DFT results

We ran LDA on LaHg2 (No. 191) ((0001) plane strained biaxially by -3%) and found that its DOS within ~0.2 eV of E_F is 0.757 states/eV per atom, its average band velocity magnitude at E_F is 5.052 10⁵ m/s and its mean in-plane stress σ_∥ (positive = tensile) is -4.265 GPa.
We ran PBEsol+SOC on TaSiGe2 (No. 160) and found that its DOS within ~0.2 eV of E_F is 0.655 states/eV per atom and its average band velocity magnitude at E_F is 2.784 10⁵ m/s.
When AlIn (Pm-3m) is calculated with PBEsol, the DOS within ~0.2 eV of E_F is 0.465 states/eV per atom and the average band velocity magnitude at E_F is 14.08 10⁵ m/s.
We ran PBE on RhCu (No. 194) and found that its DOS within ~0.2 eV of E_F is 1.413 states/eV per atom, its average band velocity magnitude at E_F is 2.832 10⁵ m/s, its directionally averaged bare plasma frequency is 5.987 eV, its in-plane Drude plasma frequency is 6.795 eV, its free-carrier plasma energy in the c direction is 3.897 eV and its product of resistivity and electron mean free path, averaged over directions is 5.928 10⁻¹⁶ Ω m².
We ran WC+SOC on NaIn3 (No. 221) (remark: doubtful: the k-mesh, or the interpolation on it, may be too coarse) and found that its DOS within ~0.2 eV of E_F is 0.491 states/eV per atom.
When HfTaGe2Si2 (No. 5) is calculated with PBE, the DOS within ~0.2 eV of E_F is 0.279 states/eV per atom.
When LaCuO3 (Pm-3m) (started as P4/mmm) is calculated with r2SCAN, the DOS within ~0.2 eV of E_F is 0.220 states/eV per atom and the relative total energy (R-3c phase taken as zero) is 16.77 meV atom⁻¹.
We ran PBE on fluorite-type cobalt disilicide (No. 225) (ε = +3% along [111], all other strain components zero) and found that its DOS within ~0.2 eV of E_F is 0.371 states/eV per atom, its average band velocity magnitude at E_F is 6.974 10⁵ m/s, its strain energy is 9.644 meV atom⁻¹ and its uniaxial tensile stress (negative in compression) is 7.837 GPa.
When YReFe2Si2 (No. 65) (constrained to the YReRu2Si2 lattice) is calculated with LDA, the DOS within ~0.2 eV of E_F is 1.170 states/eV per atom, the spin polarization ratio near the Fermi energy is -21.72 % and the largest local spin magnetic moment μ_spin is 1.312 Bohr magnetons.
When Pd2SeTe (No. 187) is calculated with LAK, the DOS within ~0.2 eV of E_F is 0.524 states/eV per atom.
When HfWSiGe (Pmmm) is calculated with PBEsol, the DOS within ~0.2 eV of E_F is 0.554 states/eV per atom and the average band velocity magnitude at E_F is 5.410 10⁵ m/s.
We ran PBEsol on NbVNi6 (No. 12) (+1% [001] uniaxial strain) and found that its DOS within ~0.2 eV of E_F is 0.532 states/eV per atom, its strain energy is 0.591 meV atom⁻¹ and its uniaxial tensile stress (negative in compression) is 1.721 GPa.
We ran vdW-DF on niobium diphosphide (No. 139) (constrained to the NbAs2 lattice) and found that its DOS within ~0.2 eV of E_F is 0.631 states/eV per atom and its average band velocity magnitude at E_F is 6.255 10⁵ m/s.
We ran PBE+U on copper scandium oxide (No. 123) and found that its DOS within ~0.2 eV of E_F is 0.294 states/eV per atom and its average band velocity magnitude at E_F is 5.002 10⁵ m/s.
When AlB2-type magnesium diboride (No. 191) is calculated with WC, the DOS within ~0.2 eV of E_F is 0.233 states/eV per atom and the average band velocity magnitude at E_F is 8.374 10⁵ m/s.
When CoAl2 (Cmmm) (at 5 GPa) is calculated with r2SCAN, the DOS within ~0.2 eV of E_F is 0.376 states/eV per atom.
In the lab, BiFeO3 (R3c) shows an ordered moment of 3.9 μB (for Fe, give or take 0.2, including the spin that spreads onto neighbouring oxygen, at 5 K, by inelastic neutron scattering, on a single crystal). When bismuth iron oxide (No. 160) is calculated with revPBE, the DOS within ~0.2 eV of E_F is 0.504 states/eV per atom, the spin polarization ratio near the Fermi energy is -56.99 % and the largest local spin magnetic moment μ_spin is 2.966 Bohr magnetons.
When Ti2NbVN4 (No. 12) ((001) plane strained biaxially by +3.6%) is calculated with PBE, the DOS within ~0.2 eV of E_F is 0.488 states/eV per atom.
We ran LDA (VWN)+SOC on an atomically thin sheet of titanium(IV) selenide and found that its DOS within ~0.2 eV of E_F is 0.294 states/eV per atom.
We ran PBEsol on CaFe2HfO6 (R32) (at 6 GPa) and found that its DOS within ~0.2 eV of E_F is 0.579 states/eV per atom, its spin polarization ratio near the Fermi energy is -91.34 % and its largest local spin magnetic moment μ_spin is 0.871 Bohr magnetons.
When a sheet of WNbS3Se (-0.75% uniaxial strain in its plane, at right angles to a shortest lattice vector) is calculated with PBE, the DOS within ~0.2 eV of E_F is 0.524 states/eV per atom, the strain energy is 0.774 meV atom⁻¹ and the σ_2D (uniaxial, tensile positive) is -0.820 N/m.
When NbMoS4 (No. 187) is calculated with rev-vdW-DF2, the DOS within ~0.2 eV of E_F is 0.437 states/eV per atom.
When LaNi2Si3 (No. 191) (under biaxial strain of +2.4% in the (0001) plane, other dimensions fixed) is calculated with PBE, the DOS within ~0.2 eV of E_F is 0.482 states/eV per atom.
When CuCo3 (No. 123) is calculated with PBEsol, the DOS within ~0.2 eV of E_F is 1.111 states/eV per atom, the average band velocity magnitude at E_F is 2.827 10⁵ m/s, the spin polarization ratio near the Fermi energy is -71.46 %, the Hill shear modulus is 90.45 GPa, the VRH Young's modulus is 238.2 GPa and the elastic stiffness c11 is 366.8 GPa.